crystal; space group; case; method; volume per atom [Å³ per atom]; measured
Ag2BiAsSnS6; P312; -; DFT (r2SCAN); 22.0; -
wurtzite-derived orthorhombic zinc tin nitride; Pna2_1, #33; -; DFT (PBE); 13.9; -
B3P2As; I-4m2, #119; +1% uniaxial strain parallel to [100]; DFT (LDA); 12.1; -
Ge5HfN8; I-4; -; PET-MAD-S 1.6 (machine-learned potential); 11.9; -
Cs4MgAs2Cl12; R-3m, #166; -0.5% isotropic strain within the (10-10) plane; MACE-MPA-0 (machine-learned potential); 31.7; -
hcp Ru; P63/mmc; -1.5% biaxial strain in the (10-10) plane; DFT (r2SCAN); 13.3; unstrained Ru (P63/mmc): volume = 13.55 Å³/atom (diffraction)
Pb2TiMnO6; P4/mmm, #123; -1.6% uniaxial strain parallel to [110]; DFT (LDA); 11.2; -
scandium orthoaluminate; R3c, #161; +2.4% uniaxial strain parallel to [11-20]; DFT (PBE); 10.1; unstrained ScAlO3 (Pnma): volume = 9.30 Å³/atom (293 K, diffraction)
1T-PtSe2; P-3m1; -; vdW-DF-C09; 20.3; volume = 20.18 Å³/atom (diffraction)
ScRh6C2S2; Pm, #6; -; DFT (PBEsol); 13.0; -
TaMo; R-3m, #166; -; DFT (PBE); 17.4; -
Ca2TeSe; P4/nmm, #129; -; PBE+D3(BJ); 28.4; -